Computed values

crystal & space group & method & ΔE$_{f}$ [eV atom⁻¹] & measured \\
\hline
Ta$_{2}$WTc & Fm-3m, cubic & r²SCAN & -0.32 & - \\
HfSn$_{3}$S$_{6}$ & R3m, rhombohedral & r2SCAN+rVV10 & -0.81 & - \\
KP$_{3}$ & R3, rhombohedral & HSE06 & -0.37 & - \\
Cd$_{2}$Ge$_{3}$TeS$_{5}$ & Cc, monoclinic & r²SCAN & -0.38 & - \\
SiO(SeO$_{3}$) & P2$_{1}$/c, monoclinic & r2SCAN+rVV10 & -1.83 & - \\
AsTe$_{2}$ & P-3m1, trigonal & r2SCAN+rVV10 & 0.02 & - \\
ScInN$_{2}$ & P-6m2, hexagonal & r²SCAN & -0.98 & - \\
Sc8O7 & Fm-3m & r²SCAN & -2.92 & - \\
CsSnCl3 & R3m & r2SCAN+rVV10 & -1.70 & - \\
fluorite-type BaBr$_{2}$ & - & r²SCAN & -2.55 & BaBr2 (Pnma): formation enthalpy = -757.2 kJ/mol (quoted from a thermochemical compilation) \\
ThMoTcGe2 & I-4m2 & PBEsol & -0.37 & - \\
LiAl(CN$_{2}$)$_{2}$ & P4$_{2}$/nnm, tetragonal & B3LYP & -0.62 & - \\
TaNb$_{2}$O$_{6}$ & P4$_{2}$/mnm, tetragonal & r²SCAN & -2.81 & - \\
AgCuSiTe$_{3}$ & Cc, monoclinic & r²SCAN & -0.10 & - \\
PtS2 & R-3m & HSE06+D3 & -0.40 & PtS2 (P-3m1): formation enthalpy = -108.8 kJ/mol, or -0.3759 eV/atom \\
MgVO$_{3}$ & R3c, rhombohedral & r²SCAN & -2.76 & - \\
ThSb & Fm-3m, cubic & r²SCAN & -1.09 & - \\
Ca2Sn3O8 & C2/m & r²SCAN & -2.34 & - \\
InTeBr & P3m1, trigonal & r2SCAN+rVV10 & -0.65 & - \\
MgNi$_{2}$O$_{4}$ & P4$_{1}$22, tetragonal & r2SCAN+U & -1.56 & - \\
pilsenite (Bi$_{4}$Te$_{3}$) & - & r2SCAN+D4 & 0.00 & - \\
TlPbO$_{3}$ & R-3, rhombohedral & r²SCAN & -0.83 & - \\
BiCdO$_{3}$ & R3, rhombohedral & r²SCAN & -1.17 & - \\
La$_{2}$MoO$_{6}$ & I4$_{1}$/acd, tetragonal & HSE06 & -3.00 & - \\